Compound & Symmetry & System & experiment & Functional & Remark & Result \\
\hline
rhombohedral tungsten disulfide & - & ultrathin sheet, 2 layers & - & vdW-DF-cx & doubtful & conduction band minimum below the vacuum level 3.97 eV \\
MgZn4O5 & Cm & - & - & DFT-PBEsol & - & average electron effective mass 0.18 m_e \\
RbBSe3 & P21/c & - & volume = 26.77 Å³/atom (diffraction) & PET-MAD-S 1.6+D3(BJ) (machine-learned potential) & - & volume 26.1 Å³ per atom \\
CoNi2 & P-3m1 & (0001) surface, 6.0 Å film & - & DFT-PBEsol & - & surface energy γ 2.17 J/m² \\
NbMoCo6 & P-6m2 & gold on the cobalt site (site 2 of 2), 1 in 18 & - & DFT-r2SCAN & doubtful: the cells may be in different spin or electronic states, so their differences needn't come from the stated change & relative change in mean atomic volume 4.666 % \\
2H-gallium antimonide & - & (11-20) surface, 8.6 Å film & - & PET-OMat-S+D3(BJ) (machine-learned potential) & - & surface energy γ 0.62 J/m² \\
AlYO3 & P3m1 & (11-20) surface, 5.0 Å film & - & DFT-PBE & - & ionization potential (IP) 6.02 eV \\
MgZn2Se3 & P3m1 & neutral Mg interstitial, 24-atom cell & - & DFT-r2SCAN & - & calculated max. energy gap near EF 0.878 eV; calculated ε(lowest unoccupied) − ε(highest occupied) 0.314 eV \\